DFT results

1. FeIr8 (I4/mmm), biaxially strained by +1% in the (001) plane: SevenNet-0 (machine-learned potential) volume 14 Å³/atom
2. Al3BN3P (Cm): PET-OMat-S (machine-learned potential) volume 11 Å³/atom
3. La2Cu4GeSb3 (P-4m2): SevenNet-0 (machine-learned potential) volume 21 Å³/atom
4. Pb3Hg2S5 (C2/m): DFT (LDA) volume 23 Å³/atom
5. In2Ga2PSb3 (P3m1), pressure: 4 GPa: DFT (LDA) volume 27 Å³/atom
6. Fe3NiSi4 (R3), pressure: 7.5 GPa: LAK volume 11 Å³/atom
7. CsLiInBi (R3m): DFT-r2SCAN volume 38 Å³/atom
8. Ti4AlC2O (P-6m2): HISS volume 12 Å³/atom
9. C11H7N (P21), pressure: 6 GPa: rVV10 (remark: doubtful: the cell isn't fully relaxed) volume 8 Å³/atom [observed: C11H7N (P21) at ambient pressure: volume 10.20 Å³/atom (100 K, diffraction)]
10. Co2AlSn2 (P-3m1): PET-OMAD-S (machine-learned potential) volume 16 Å³/atom
11. high-temperature La2WO6, biaxially strained by -0.75% in the (001) plane: DFT-PBEsol volume 15 Å³/atom [observed: unstrained La2WO6 (Pmn21): volume 15.04 Å³/atom (298 K, diffraction)]
12. α-Ga2O3: PET-OMat-S (machine-learned potential) volume 10 Å³/atom [observed: Ga2O3 (C2/m): volume 10.44 Å³/atom (273 K, diffraction)]
13. Nb2Mo2CN3 (P3m1), pressure: 6 GPa: PET-OMAD-S (machine-learned potential) volume 10 Å³/atom
14. Y5Cu4Ga (P4/mmm), pressure: 2 GPa: DFT-PBEsol volume 20 Å³/atom
15. C4H6N2S2Pb (Pmmn): HSE06+D3 volume 15 Å³/atom
16. CaBiSe2Br (C2/m), biaxially strained by -0.75% in the (001) plane: DFT-r2SCAN volume 30 Å³/atom